First-principles data

According to DFT (PBEsol), tetragonal WReO6 (space group P4/mmm) (at 12 GPa) has an a-axis length of 3.733 Å, a c of 7.468 Å, a density of 7.436 g/cm^3, an average nearest-neighbor distance of 1.860 Å, a min. W–1NN distance of 1.866 Å and a maximum first-shell W–neighbour separation r_max of 1.885 Å.
According to DFT (PBE), orthorhombic Zn6B2C3O3 (space group Pmm2) (at 9 GPa) has an a-axis length of 3.015 Å, a cell parameter along the b axis of 6.418 Å, a c of 7.609 Å, a density of 5.616 g/cm^3, an average nearest-neighbor distance of 1.733 Å and a min. C–1NN distance of 1.408 Å.
According to DFT (PBEsol), tetragonal Cu4TiS4 (space group I-42m) (ε_biax = -3% in the (001) plane) has an a-axis length of 5.197 Å, a c of 10.82 Å, a density of 4.889 g/cm^3, an average nearest-neighbor distance of 2.275 Å, a min. Ti–1NN distance of 2.282 Å and a maximum first-shell Ti–neighbour separation r_max of 2.282 Å.
At the DFT (PBE) level, trigonal Ga3Al2InN3P3 (space group P31m) (ε_biax = +1.5% in the (11-20) plane) shows an a-axis length of 6.227 Å, a c of 6.009 Å, a density of 4.280 g/cm^3, an average nearest-neighbor distance of 2.100 Å, a min. N–1NN distance of 1.989 Å and a maximum first-shell N–neighbour separation r_max of 2.021 Å.
At the DFT-LDA level, In2Ga2SeTe3 (space group Fmm2) (-2.25% biaxial strain in the (001) plane) shows an a-axis length of 6.349 Å, a cell parameter along the b axis of 11.10 Å, a c of 11.68 Å, a density of 6.705 g/cm^3, an average nearest-neighbor distance of 2.686 Å and a min. Ga–1NN distance of 2.428 Å.
At the DFT (PBEsol) level, tetragonal PbTiO3 (space group P4mm) (+1% biaxial strain in the (001) plane) shows an a-axis length of 3.914 Å, a c of 4.090 Å, a density of 8.031 g/cm^3, an average nearest-neighbor distance of 2.010 Å, a min. Pb–1NN distance of 2.524 Å and a maximum first-shell Pb–neighbour separation r_max of 2.799 Å. In the lab, unstrained PbTiO3 (P4mm) shows a density of 7.9 g/cm³ (single crystal). In the lab, unstrained PbTiO3 (tetragonal, P4mm) shows a = 3.902, c = 4.147 Å.
According to r2SCAN meta-GGA, tetragonal ordered W0.5Mo0.5O3 (space group P4cc) (ε_biax = -0.75% in the (001) plane) has an a-axis length of 5.159 Å, a c of 8.065 Å, a density of 5.815 g/cm^3, an average nearest-neighbor distance of 1.810 Å, a min. Mo–1NN distance of 1.706 Å and a maximum first-shell Mo–neighbour separation r_max of 1.892 Å.
At the DFT (PBE) level, orthorhombic KAuO2 (space group Cmcm) (under uniaxial strain of +1% in the [001] direction) shows an a-axis length of 4.506 Å, a cell parameter along the b axis of 11.98 Å, a c of 6.132 Å, a density of 5.380 g/cm^3, an average nearest-neighbor distance of 2.201 Å and a min. K–1NN distance of 2.718 Å. In experiments on unstrained KAuO2 (Pmmm), the density is 7.06 g/cm³ (X-ray powder diffraction).
According to PBE+U, BaV3O7 (space group Pmmn) has an a-axis length of 5.386 Å, a cell parameter along the b axis of 10.62 Å and a c of 6.034 Å.
According to PBE+U, orthorhombic EuRhIn (space group Pnma) has an a-axis length of 7.586 Å, a cell parameter along the b axis of 4.384 Å and a c of 8.550 Å. Experimentally, it has a = 7.444 Å (X-ray diffraction, on the paper's own axes).
At the DFT (PBEsol) level, CdZnF4 (space group Cmmm) shows an a-axis length of 6.966 Å, a cell parameter along the b axis of 7.012 Å, a c of 3.304 Å, a density of 5.223 g/cm^3, an average nearest-neighbor distance of 2.064 Å and a min. F–1NN distance of 1.996 Å.
At the DFT (PBEsol) level, orthorhombic BaAg2TiSe4 (space group I222) (ε_biax = -3% in the (010) plane) shows an a-axis length of 6.416 Å, a cell parameter along the b axis of 7.790 Å, a c of 8.135 Å, a density of 5.856 g/cm^3, an average nearest-neighbor distance of 2.539 Å and a min. Se–1NN distance of 2.395 Å.
At the PBE+U level, Li2GeVO4 (space group Pmn21) shows an a-axis length of 6.954 Å, a cell parameter along the b axis of 5.370 Å and a c of 4.840 Å.
According to DFT (PBE), orthorhombic ZnGeN2 (under uniaxial strain of -1.5% in the [010] direction) has an a-axis length of 5.538 Å, a cell parameter along the b axis of 6.398 Å, a c of 5.262 Å, a density of 5.915 g/cm^3, an average nearest-neighbor distance of 1.913 Å and a min. Zn–1NN distance of 2.036 Å. Experimentally, ZnGeN2 (Pna21) has a = 5.467, b = 6.446, c = 5.191 Å (powder XRD, on the paper's own axes).
At the DFT (PBE) level, Ti3Ta3C4N2 (space group P4mm) shows an a-axis length of 3.107 Å, a c of 13.12 Å, a density of 9.992 g/cm^3, an average nearest-neighbor distance of 2.177 Å, a min. Ti–1NN distance of 2.163 Å and a maximum first-shell Ti–neighbour separation r_max of 2.197 Å.
At the DFT (PBEsol) level, tetragonal BaTiO3 (space group P4mm) (+2% biaxial strain in the (110) plane) shows an a-axis length of 3.990 Å, a c of 4.129 Å, a density of 5.895 g/cm^3, an average nearest-neighbor distance of 2.089 Å, a min. Ba–1NN distance of 2.784 Å and a maximum first-shell Ba–neighbour separation r_max of 2.942 Å. Measurements on unstrained BaTiO3 (P4mm) find a density of 5.9 g/cm³ (single crystal, given as specific gravity). Measurements on unstrained BaTiO3 (tetragonal, P4mm) find a = 3.994, c = 4.038 Å (powder, X-ray diffraction).